Calculated properties

At the PET-OMat-S (machine-learned potential) level, NbSiC₂ in P3m1, no. 156 (remark: without LO-TO splitting) shows a highest Γ-point phonon frequency of 769 cm-1. At the PET-OMat-S (machine-learned potential) level, Ru₃Te₅Se in Cm, no. 8 shows a cell volume per atom of 23 Å3/atom. Experiment gives unstrained Ni0.5Pt0.5 (alloy, Fm-3m) a saturation moment per atom of 0.22 μB (average moment per atom). According to r²SCAN, NiPt in P-6m2 (+3.6% uniaxial strain along [0001], other dimensions held) has a net magnetic moment μ of 0.6 μB/atom. According to PBE+D3, Bi₂SnPb in R3m, no. 160 has a density of states within about 0.2 eV of the Fermi energy of 0.333 states/eV per atom and an avg. Fermi velocity vF of 3.439 10⁵ m/s. According to PBEsol, L10 NiMn (remark: doubtful: the run may have ended in a false, metastable or unconverged electronic or spin state) has a density of states within about 0.4 eV of the Fermi energy of 0.895 states/eV per atom and a max. atomic spin moment ms of 2.972 Bohr magnetons. At the PBE level, MgBaS₂ in R3̄m, no. 166 (on the lattice of SrMgS2) shows a wavenumber of the lowest-lying optical phonon at the Brillouin zone centre (negative if imaginary) of 128.1 cm-1, a mean high-frequency relative permittivity of 5.872, a zero-frequency electronic refractive index (directional average) of 2.423 and a ne − no of 0.076. In the lab, Co (Fm-3m) shows a Young's modulus of 199.7 GPa (β (fcc), 298 K) and a C11 of 225 GPa (298 K). In the lab, Co (P63/mmc) shows a shear modulus of 75 GPa. According to PBEsol, beta-Co has a density of states within about 0.2 eV of the Fermi energy of 1.132 states/eV per atom, an avg. Fermi velocity vF of 3.779 10⁵ m/s, a spin polarization near the Fermi level of -73.11 %, a polycrystalline shear modulus in the Voigt-Reuss-Hill approximation of 116.4 GPa, a modulus of elasticity (Hill average) of 300.4 GPa and an elastic constant C11 of 330.9 GPa. At the PBE+D3(BJ) level, β-GaSe in P6₃/mmc, no. 194 (+1.6% biaxial strain in the (0001) plane, other dimensions held) shows a strain-induced change in total energy of 3.665 meV per atom and an average in-plane stress (σxx + σyy)/2 (tensile > 0) of 1.689 GPa.